First-principles data

GGA-PBEsol gives perovskite YRuO3 (+1.6% (010) biaxial strain) a D(E) averaged from about 0.4 eV below to about 0.4 eV above E_F of 0.585 states/eV per atom, a spin polarisation of the electronic states near the Fermi level of -29.33 %, a largest local magnetic moment (spin contribution) of 0.553 Bohr magnetons, an energy relative to the unstrained structure of 6.706 meV per atom and a mean in-plane normal stress in the tension-positive convention of 5.858 GPa. Experiment gives unstrained YRuO3 (Pnma) an ordered moment of 0.33 μB (for Ru, 1.7 K, neutron powder diffraction).
GGA-PBEsol predicts that rhombohedral Na2InBiCl6 (R3) has a mean atomic volume of 29 Å³/atom.
GGA-PBEsol predicts that Y2Te3 (R-3c) has a calculated band-gap energy of 1.1 eV.
r²SCAN+D3(BJ) gives ZrSn3S7Se (P3m1) a ΔE_f of -0.9 eV atom⁻¹.
HSE06 hybrid DFT gives InAl3BiAs3 (Pm) an average electron effective mass of 0.09 mₑ.
GGA-PBEsol predicts that Ag2TeI4 (I4/m) has a mean atomic volume of 35 Å³/atom.
MS-B86bl predicts that LiNa3I4 (I-42m) has a hole effective mass m_h* harmonically averaged over directions of 1.412 mₑ.
GGA-PBEsol predicts that tetragonal Pd3Zn (I4/mmm) has a mean atomic volume of 14 Å³/atom.
PET-OMAD-S (machine-learned potential) predicts that HgCdSSe (Pmm2) has a compression modulus of 54 GPa.
GGA-PBEsol gives tetragonal ordered HgS0.5Se0.25Te0.25 (I-4) a Voigt–Reuss–Hill shear modulus of 14.51 GPa, an E_VRH of 39.86 GPa, a c11 of 63.41 GPa, a c12 of 47.18 GPa, a c13 of 47.33 GPa and a c33 of 62.82 GPa.
AM05 predicts that monoclinic NaAuSnSe2 (P2/c) has an average electron effective mass of 0.33 mₑ.
PET-MAD-S 1.6 (machine-learned potential) gives cubic Sc2Rh6B (Fm-3m) a compression modulus of 203 GPa.